Compound	Space group	System	Theory	Remark	Result	experimental value
VNbCN	I4_1md	-	DFT-PBEsol	-	formation energy from the elements -0.84 eV atom⁻¹	-
MgScPtCu	F-43m	-	HISS	-	density of states N(E) averaged over approximately EF ± 0.2 eV 0.429 states/eV per atom; mean carrier speed at the Fermi energy 8.033 10⁵ m/s	-
BaInP	P3m1	-	DFT (r2SCAN)	without LO-TO splitting	highest Γ-point phonon frequency 220 cm⁻¹	-
AgCuZn4	P4/mmm	-	hybrid DFT (HSE06)	doubtful: the k-mesh, or the interpolation on it, may be too coarse	density of states N(E) averaged over approximately EF ± 0.2 eV 0.372 states/eV per atom	-
TiAgZnCd	P4mm	lattice fixed to that of TiAgZnIn	DFT (r2SCAN)	-	phonon-limited basal-plane resistivity at 300 K 20.40 μΩ-cm; ρc (phonon-limited, 300 K) 23.90 μΩ-cm; electron-phonon coupling constant λ 0.377; electron mean free path at 300 K 5.559 nm	-
La5YMo2O12	P1	-	HISS	not the ground state	volume per atom 15.9 Å³ per atom	-
Sc6SiGeC2	Fm-3m	+0.8% biaxial strain in the (001) plane	hybrid DFT (HSE06)	-	volume per atom 17.5 Å³ per atom	-
low quartz (silicon dioxide)	-	-	DFT (LDA)	-	volume per atom 12.2 Å³ per atom	volume 12.54 Å³/atom (diffraction)
scandium(III) selenide (Sc2Se3)	Pnma	under biaxial strain of +3% in the (001) plane	hybrid DFT (HSE06)	-	computed Eg^dir 0.951 eV; E_strained − E_unstrained 15.68 meV per atom; half-trace of the in-plane stress tensor (compression negative) 3.733 GPa	unstrained Sc2Se3 (Fddd): band gap 2.13 eV
Au3Zn	P4/mmm	-	SOGGA11	-	basal-plane resistivity scaling figure of merit (ρ0λ) 8.617 10⁻¹⁶ Ω m²; ρλ product along [001] 9.860 10⁻¹⁶ Ω m²	-
β-gallia	C2/m	under biaxial strain of -1.5% in the (010) plane	GFN1-xTB (tight binding)	-	volume per atom 11.0 Å³ per atom	unstrained Ga2O3 (C2/m): volume 10.44 Å³/atom (273 K, diffraction)
GaBPSb	I2_12_12_1	-	DFT (LDA)	-	volume per atom 18.3 Å³ per atom	-
ordered AlP0.25As0.75	Amm2	at 6 GPa	SCAN0	-	computed Eg^dir 2.853 eV	-
Mg2Hf2AsP3	Pm	at 3 GPa	DFT (r2SCAN)	-	longest Mg–X distance (X = first-shell neighbor) 2.683 Å; relative volume change -3.018 %	-
CaRh3Ga2	P6/mmm	-	HISS+SOC	-	lowest zone-center optical phonon frequency (negative if imaginary) 43.53 cm⁻¹	-
Ba4H4At3Br	I4mm	-	DFT-PBEsol	-	C13 18.23 GPa; C33 25.01 GPa; C44 15.78 GPa; Poisson's ratio (Voigt–Reuss–Hill average) 0.259; polycrystalline longitudinal sound velocity 2.669 km/s; aggregate shear-wave velocity VS 1.523 km/s	-
BaSrGa2Ge2	P4mm	-	DFT-PBEsol	-	volume per atom 26.5 Å³ per atom	-
AgInGeO4	I-4	-	DFT-PBEsol	-	volume per atom 16.2 Å³ per atom	-
Hg2AsI2	P-1	at 6 GPa	rVV10	-	computed Eg^dir 1.139 eV	-
SrIrCoSi2	I-4m2	-	optPBE-vdW	-	volume per atom 17.6 Å³ per atom	-
BaCaMo4O8	Amm2	uniaxially strained by +3.6% along [001]	PBEsol+DMFT	-	highest long-lived on-site d-electron moment in the paramagnetic (PM) phase 0.815 μ_B; instantaneous d-shell moment (maximum over sites) 1.744 μ_B; quasiparticle mass enhancement 3.107	-
Y2CS	R3m	under biaxial strain of -1.5% in the (11-20) plane	PET-OMAD-S (machine-learned potential)	-	volume per atom 18.1 Å³ per atom	-
Ba2CaMgZn2Se6	C2/m	-	DFT (r2SCAN)	-	mean interatomic distance between calcium and its 6 nearest neighbouring atoms 2.955 Å; mean interatomic distance between magnesium and its 6 nearest neighbouring atoms 2.799 Å	-
Sr2SbBr	P4/mmm	-	DFT-PBEsol	without LO-TO splitting	highest Γ-point phonon frequency 148 cm⁻¹	-